Calculated properties

At the PBEsol level, a (11-20)-oriented Co2NiAl surface (R3m, rhombohedral) (6.4 Å film) shows a magnetization M of 0.8 μ_B/atom.
At the HSE06 level, CsYbS2 (R-3m, rhombohedral) shows an a-axis lattice constant of 4.012 Å, a unit cell dimension c of 24.01 Å, a density of 5.507 g/cm^3, a mean nearest-neighbour distance of 2.907 Å and a minimum atomic pair distance r_min of 2.722 Å. In experiments on it, a = 4.022, c = 23.914 Å.
According to MACE-MPA-0 (machine-learned potential), Pd3In (P6_3/mmc, hexagonal) has an atomic volume of 17 Å³ per atom.
At the HSE06 level, MnNi3TeSe3 (R3m, rhombohedral) shows a density of electronic states g(E) within roughly 0.4 eV on either side of the Fermi level of 0.435 states/eV per atom.
At the HSE06 level, ordered Sr0.5Ca0.5PdGa2Si (C2, monoclinic) shows a computed band-gap energy of 0.0 eV.
At the PBEsol level, ordered LaRuIrAs1.5P0.5 (C2, monoclinic) shows a density of electronic states g(E) within roughly 0.4 eV on either side of the Fermi level of 0.546 states/eV per atom.
According to MACE-MPA-0 (machine-learned potential), the (010) surface of FeIr5 (Cm) (6.8 Å film) has a γ_surf of 2.7 J m-2.
According to PBEsol, a (1 0 1)-oriented Cs2TeCl4I2 surface (I4/mmm, tetragonal) (12.5 Å film) has a computed E_g^dir of 1.978 eV.
At the GW (G0W0@PBEsol) level, an atomically thin sheet of LaTlI (P-3m1, trigonal) (1 layer) shows a computed E_g^dir of 1.899 eV.
At the HISS level, a (11-20)-oriented ordered Cd0.25Hg0.75S0.5Te0.5 surface (R3m, rhombohedral) (8.7 Å film) shows a valence band maximum below the vacuum level of 6.0 eV.
According to HSE12s, an atomically thin sheet of VSe5 (Cmcm, orthorhombic) (2 layers) has a computed band-gap energy of 0.0 eV.
At the AM05 level, ordered HgSn0.5Ge0.5P2 (I-4, tetragonal) (remark: doubtful: it includes the strain energy of another functional's geometry) shows a heat of formation of -0.1 eV per atom.
According to HSEsol, a (1 1 0)-oriented BaSr4Ca surface (P4/mmm, tetragonal) (13.3 Å film) has a computed band-gap energy of 0.0 eV.
According to HISS+SOC, an atomically thin sheet of SnPtS3Se (Cm, monoclinic) (2 layers) (remark: doubtful) has an E_vac − E_CBM of 4.7 eV.
At the TASK level, AcOBr (P4/nmm) shows a computed E_g^dir of 6.008 eV.
At the HSE06 level, a neutral Cu vacancy (next to 7 Au, 4 Cu and 1 Pt) in PtAu5Cu6 (Immm) (36-atom cell, from the pure elements) (remark: doubtful: it includes the strain energy of another functional's geometry) shows a ΔE_f of 0.8 eV.
According to LDA, InSn3Se4 (P4/mmm, tetragonal) has a density of electronic states g(E) within roughly 0.2 eV on either side of the Fermi level of 0.214 states/eV per atom.
According to HSE06, a (1 1 0)-oriented SrTcO3 surface (C2/m, monoclinic) (10.4 Å film) has a computed E_g^dir of 1.897 eV.
According to evGW0@r²SCAN, a Pb_Ge center (site 2 of 3) in ordered Sn0.125Ge0.75Si0.125 (I-4, tetragonal) (1 in 24) has a computed largest energy gap near the Fermi level of 0.588 eV and a computed energy gap between occupied and unoccupied states of 0.588 eV.
At the LDA level, a Ca_Nb center (12-fold site) in Nb5Se4 (I4/m, tetragonal) (1 in 15) (remark: doubtful: it includes the strain energy of another functional's geometry) shows a substitutional energy of 1.3 eV.
According to rev-vdW-DF2, germanium(II) sulfide (Amm2, orthorhombic) has a density of electronic states g(E) within roughly 0.4 eV on either side of the Fermi level of 0.078 states/eV per atom.
According to r²SCAN, a slab model of the (100) surface of CaFeC (about 12 Å thick (on the ordered crystal's own axes), with Sr for the outermost Ca) has a work function Φ of 2.9 eV.
At the vdW-DF2 level, a neutral Ca vacancy in Rb4CaBr6 (R-3c) (44-atom cell) shows a total magnetic moment per cell of 2 μ_B and a maximum local spin moment of 0.170 μ_B.
At the DD-RSH-CAM level, a neutral Mn vacancy in Na2MnGeO4 (Pc) (32-atom cell) shows a computed energy gap between occupied and unoccupied states of 4.851 eV, a total magnetic moment per cell of 13 μ_B and a maximum local spin moment of 4.373 μ_B.
According to rev-vdW-DF2, a neutral Ga-on-Rh antisite (6-fold site) in Rh5GaS8 (F222) (28-atom cell, from the pure elements) (remark: doubtful: it includes the strain energy of another functional's geometry) has a ΔE_f of -0.5 eV.
At the HSE06 level, a neutral Cu vacancy (site 1 of 3) in Rh3Cu5 (R-3m) (32-atom cell) shows a density of electronic states g(E) within roughly 0.4 eV on either side of the Fermi level of 0.635 states/eV per atom.
At the rMS-RPBEl level, a neutral C interstitial in NaBa3Ru2O9 (P-3m1) (30-atom cell) shows a density of electronic states g(E) within roughly 0.4 eV on either side of the Fermi level of 0.495 states/eV per atom.
According to r²SCAN+SOC, Zn substituting for Sn (site 4 of 4) in Pd3Au4AgSn8 (P-3m1) (1 in 24) has a density of electronic states g(E) within roughly 0.4 eV on either side of the Fermi level of 0.362 states/eV per atom.
At the r²SCAN level, a Ta_Zr center in MgZrAuAg (F-43m, cubic) (1 in 8) shows a substitutional energy of 1.8 eV.
According to r²SCAN, Ta3W (R-3m, rhombohedral) has a density of electronic states g(E) within roughly 0.4 eV on either side of the Fermi level of 1.049 states/eV per atom.
According to HSE06, a slab model of the (110) surface of HfZrCSi (about 12 Å thick (on the ordered crystal's own axes), with Ti for the outermost Si) has a density of electronic states g(E) within roughly 0.2 eV on either side of the Fermi level of 0.296 states/eV per atom, an electron spin polarization in an energy window around E_F of -33.69 % and a maximum local spin moment of 1.772 μ_B.
According to MS-B86bl, an In_Zn center (site 2 of 2) in CdHgZnTe3 (P3m1, trigonal) (1 in 8) (remark: doubtful: it includes the strain energy of another functional's geometry) has a substitutional energy of 0.6 eV.